First-principles data

[DFT-PBEsol] Li4SrSe2I2 [P4/mmm]: lattice parameter a = 4.701 angstrom, c lattice constant = 11.27 angstrom
[DFT-PBEsol] HfSnO4 [Cmmm]: lattice parameter a = 6.774 angstrom, lattice parameter b = 6.825 angstrom, c lattice constant = 3.195 angstrom
[DFT-PBEsol] TaNbRu2 [P4/mmm]: lattice parameter a = 3.020 angstrom, c lattice constant = 6.829 angstrom, ρ_calc = 12.69 g/cm3, mean nearest-neighbor separation = 2.698 angstrom, separation of the closest pair of atoms = 2.660 angstrom
[DFT-r2SCAN] HZO (HfZrO₄) [Pc], substitutional nitrogen impurity at the oxygen site (site 2 of 4), doped with 6.25% nitrogen: lattice parameter a = 5.129 angstrom, lattice parameter b = 5.219 angstrom, c lattice constant = 5.299 angstrom, mean dopant-site bond length (CN = 4) = 2.242 angstrom, atomic volume change ΔΩ/Ω0 = 0.639 %
[DFT-PBEsol] LiFeP [P4/nmm], Mo substituting for Fe, 1 in 8: lattice parameter a = 3.671 angstrom, c lattice constant = 5.982 angstrom, mean dopant-site bond length (CN = 4) = 2.357 angstrom, atomic volume change ΔΩ/Ω0 = 2.572 %
[DFT-PBEsol] WMoN2 [P3m1], Ta substituting for Mo (site 1 of 2), 12.5% Ta: lattice parameter a = 2.840 angstrom, c lattice constant = 11.43 angstrom, mean dopant-site bond length (CN = 6) = 2.151 angstrom, atomic volume change ΔΩ/Ω0 = 0.468 %
[DFT-PBEsol] Fe2CoMn2 [I4mm], Pt substituting for Mn (8-fold site), 1 in 10: lattice parameter a = 2.775 angstrom, c lattice constant = 14.33 angstrom, mean dopant-site bond length (CN = 8) = 2.530 angstrom, atomic volume change ΔΩ/Ω0 = 1.180 %
[DFT-PBEsol] In₂Ga₂As₃Sb [Pmm2]: lattice parameter a = 4.241 angstrom, lattice parameter b = 8.454 angstrom, c lattice constant = 5.997 angstrom, ρ_calc = 5.527 g/cm3, mean nearest-neighbor separation = 2.548 angstrom, average bond length from Ga to its 4 closest atoms = 2.536 angstrom
[DFT-PBEsol] CuAuSn, film with its surfaces parallel to the (001) planes, t_film ≈ 13 Å, surface ∥ parent {001}_tet: lattice parameter a = 4.079 angstrom, mean nearest-neighbor separation = 2.703 angstrom, z_max − z_min of the atomic positions = 10.46 angstrom
[DFT-PBE] rock-salt hafnium mononitride, substitutional tungsten impurity at the hafnium site, doped with 12.5% tungsten: lattice parameter a = 4.510 angstrom, mean dopant-site bond length (CN = 6) = 2.284 angstrom, atomic volume change ΔΩ/Ω0 = -1.581 %
[DFT-r2SCAN] AlGa3N4 [P-43m]: lattice parameter a = 4.471 angstrom
[PBE+D3(BJ)] Hf₄Se₃Te₅ [P3m1], substitutional iodine impurity at the tellurium site (site 1 of 5), substitution level 1/15: lattice parameter a = 3.811 angstrom, c lattice constant = 25.86 angstrom, mean dopant-site bond length (CN = 3) = 2.965 angstrom, atomic volume change ΔΩ/Ω0 = 0.380 %
[DFT-PBEsol] VAu₄ [I4/m]: lattice parameter a = 6.435 angstrom, c lattice constant = 3.996 angstrom, ρ_calc = 16.83 g/cm3, mean nearest-neighbor separation = 2.813 angstrom, separation of the closest pair of atoms = 2.808 angstrom; vs observed: a = 6.4, c = 3.98 Å (Ni4Mo type)
[DFT-PBEsol] gold (Au) [Fm3̄m]: lattice parameter a = 4.080 angstrom, ρ_calc = 19.27 g/cm3, mean nearest-neighbor separation = 2.885 angstrom, separation of the closest pair of atoms = 2.885 angstrom; vs observed: a = 4.08 Å (fcc), density = 19.3 g/cm³ (native gold)
[DFT-PBE] Cs₂ClBr [R3̄m]: lattice parameter a = 5.110 angstrom, c lattice constant = 25.09 angstrom
[PBE+D3(BJ)] W₃MoSe₈ [Pmm2], substitutional bromine impurity at the selenium site (site 4 of 4), doped with 12.5% bromine: lattice parameter a = 3.273 angstrom, lattice parameter b = 12.99 angstrom, c lattice constant = 5.660 angstrom, mean dopant-site bond length (CN = 3) = 2.651 angstrom, atomic volume change ΔΩ/Ω0 = 1.097 %
[DFT-PBE] CuPt-ordered GaAlAs₂ [R3m], substitutional tellurium impurity at the arsenic site (next to 1 Al and 3 Ga), substitution level 1/14: lattice parameter a = 4.102 angstrom, c lattice constant = 20.12 angstrom, mean dopant-site bond length (CN = 4) = 2.724 angstrom, atomic volume change ΔΩ/Ω0 = 2.730 %
[DFT-PBE] phosphorus (P), 2D slab, +0.8% in-plane biaxial strain: lattice parameter a = 3.326 angstrom, lattice parameter b = 4.660 angstrom, z_max − z_min of the atomic positions = 2.099 angstrom
[DFT-PBEsol] RuCuAl₄ [P2₁/m]: lattice parameter a = 4.129 angstrom, lattice parameter b = 5.634 angstrom, c lattice constant = 8.290 angstrom, ρ_calc = 4.702 g/cm3, mean nearest-neighbor separation = 2.488 angstrom, lattice parameter β (conventional cell) = 93.31 °
[DFT (LDA)] SnSi₄C₅ [R3m]: lattice parameter a = 3.160 angstrom, c lattice constant = 38.99 angstrom
[DFT-PBEsol] Mg₃CdZn₂O₆ [P1]: lattice parameter a = 3.309 angstrom, lattice parameter b = 5.254 angstrom, c lattice constant = 8.797 angstrom, ρ_calc = 4.555 g/cm3, mean nearest-neighbor separation = 1.985 angstrom, average bond length from Cd to its 4 closest atoms = 2.177 angstrom
[DFT-PBEsol] HgZn₃S₄ [Pm], substitutional aluminum impurity at the zinc site (site 1 of 3), 16.7% aluminum, +2% biaxial epitaxial strain on (010), i.e. {11-20} referred to the hexagonal parent cell: lattice parameter a = 6.490 angstrom, lattice parameter b = 3.820 angstrom, c lattice constant = 6.861 angstrom, mean dopant-site bond length (CN = 4) = 2.324 angstrom, atomic volume change ΔΩ/Ω0 = 0.927 %
[DFT-PBEsol] Ge₇Si [Amm2]: lattice parameter a = 4.005 angstrom, lattice parameter b = 7.989 angstrom, c lattice constant = 11.28 angstrom
[DFT-r2SCAN] GaAlAsSb [Pmm2], C substituting for As, 1 in 8: lattice parameter a = 4.121 angstrom, lattice parameter b = 4.121 angstrom, c lattice constant = 5.862 angstrom, mean dopant-site bond length (CN = 4) = 2.033 angstrom, atomic volume change ΔΩ/Ω0 = -3.907 %